At the HSE06 level, SrPbHf2O6 (space group P4/mmm) shows a computed smallest direct gap of 4.550 eV.
According to PET-OMAD-S (machine-learned potential), antiperovskite Cr3GaN (-1.5% uniaxial strain along [111]) has a volume per atom of 10.7 Å3/atom.
According to PBE0@PBE, cubic LiI has a computed bandgap energy of 6.01 eV. When LiI (Fm-3m) is measured, the band gap is 6.1 eV (rock salt, mostly low-temperature values).
According to PBEsol, TiOsP (space group #189) (remark: doubtful: the average over energy may be far from the value at the Fermi level itself, and can even change the other way) has a density of states within about 0.2 eV of the Fermi energy of 0.708 states/eV per atom.
At the PBEsol level, Ge3Si3N8 (space group P-6) (+1.6% biaxial strain in the (0001) plane, other dimensions held) shows a nearest-neighbor distance averaged over all atoms of 1.783 Å, a smallest first-neighbour distance of silicon of 1.756 Å and a maximum first-shell Si–neighbour separation r_max of 1.769 Å.
At the PBEsol level, Li2ZnTiH8 (space group #2) (at 15 GPa) shows a volume per atom of 6.0 Å3/atom.
At the PBEsol level, wurtzite LiF (+2% biaxial strain in the (11-20) plane, other dimensions held) shows a static dielectric constant of 4.6. Experiment gives unstrained LiF (Fm-3m) a static permittivity of 9.27 (293 K, at 1 MHz).
According to GFN1-xTB (tight binding), InGa2As3 (space group #44) (+4.5% uniaxial strain along [001]) has a lowest zone-center optical phonon frequency (negative if imaginary) of 37.35 cm-1.
According to PBEsol, ScBN2 (space group #156) has a harmonic average of the effective mass of holes over crystal directions of 0.983 m0.
According to PBE, rutile MgF2 (space group P42/mnm) has an a-axis lattice constant of 4.684 Å, a c-axis length of 3.084 Å, a ρ of 3.057 g/cm³, a nearest-neighbor distance averaged over all atoms of 2.010 Å, a smallest first-neighbour distance of magnesium of 2.010 Å and a maximum first-shell Mg–neighbour separation r_max of 2.019 Å. Experimentally, it has a = 4.62, c = 3.05 Å (rutile) and a density of 3.148 g/cm³ (sellaite, artificial material).
At the PBE+SOC level, TiNiSi (space group #216) shows a computed bandgap energy of 0.76 eV.
At the PET-OMat-S (machine-learned potential) level, Ta3VO10 (space group #6) (remark: without LO-TO splitting) shows a top zone-centre optical mode of 910 cm-1.
According to MACE-MPA-0 (machine-learned potential), YHF (space group #216) (remark: without LO-TO splitting) has a top zone-centre optical mode of 852 cm-1.
At the r2SCAN level, a two-dimensional (2D) nanosheet of NbSe2 shows a lowest zone-center optical phonon frequency (negative if imaginary) of 129.3 cm-1.
According to PBEsol, HfMoCN (space group #156) (-2% biaxial strain in the (0001) plane) has a computed bandgap energy of 0.00 eV.
According to PBE, Ag2CuSn (space group #6) has a volume per atom of 17.9 Å3/atom.
According to LDA, HfS2O6 (space group #205) has a computed bandgap energy of 3.86 eV.
According to r2SCAN, AgVTiO4 (space group #63) has a largest single-site spin moment (m_max) of 1.700 μ_B.
According to r2SCAN, YGa3 (space group #221) (on the lattice of YAl3) has a polycrystalline Poisson's ratio ν (Hill average) of 0.259, an aggregate compressional wave velocity VP of 4.490 km s⁻¹, a polycrystalline shear wave velocity of 2.562 km s⁻¹ and a θD from the mean sound velocity of 317.2 K.
According to vdW-DF, CuBr2 (space group #164) (remark: without LO-TO splitting) has a top zone-centre optical mode of 154 cm-1.
According to rev-vdW-DF2, CoAgNi (space group #156) (remark: doubtful) has a density of states within about 0.4 eV of the Fermi energy of 1.145 states/eV per atom and a largest single-site spin moment (m_max) of 1.723 μ_B.
According to LDA, hexagonal Ag2O (space group P-3m1) (+3% biaxial strain in the (0001) plane) has a lowest zone-center optical phonon frequency (negative if imaginary) of 141.8 cm-1.
According to PBEsol, KBiO2 (space group #166) (on the lattice of RbBiO2) has a θD from the mean sound velocity of 282.1 K.
At the revPBE+D3(BJ) level, cubic antiperovskite Ca3GeO shows a computed bandgap energy of 0.00 eV. Measurements on Ca3GeO (Imma) find an optical gap of 0.8 eV (from a Tauc plot for a direct gap, at room temperature, by diffuse reflectance, on a pressed powder).
According to PBE, a sheet of HfPtS4 (+1% biaxial strain in its plane) has an electron affinity χ of 5.17 eV.
According to r2SCAN, HfZr (space group P-6m2) (+2% biaxial strain in the (0001) plane) has a volume per atom of 23.5 Å3/atom.
According to PBE+U, Ag2MnFeO3 (space group #19) has an a-axis lattice constant of 6.425 Å, a lattice parameter b of 6.648 Å and a c-axis length of 10.18 Å.
According to PBE, Al3PAsSb (space group #156) has an effective mass of electrons of 0.34 m0.
According to PET-MAD-S 1.6 (machine-learned potential), Cd2SeTe (space group #115) has an enthalpy of formation of -0.66 eV atom⁻¹.
At the PBEsol level, MgCdZn2S4 (space group Pm) (remark: without LO-TO splitting) shows a top zone-centre optical mode of 366 cm-1.
At the r2SCAN level, LuGe2 (space group #65) (+2% biaxial strain in the (100) plane, other dimensions held) shows a density of states within about 0.2 eV of the Fermi energy of 0.375 states/eV per atom, a strain-induced change in total energy of 8.735 meV/atom and a direction-averaged in-plane stress σip (positive for tension) of 3.278 GPa.
According to PBE, scheelite-type KRuO4 (+4.5% biaxial strain in the (110) plane, other dimensions held) (remark: doubtful: the average over energy may be far from the value at the Fermi level itself, and can even change the other way) has a density of states within about 0.4 eV of the Fermi energy of 0.545 states/eV per atom and a spin polarization near the Fermi level of 56.57 %.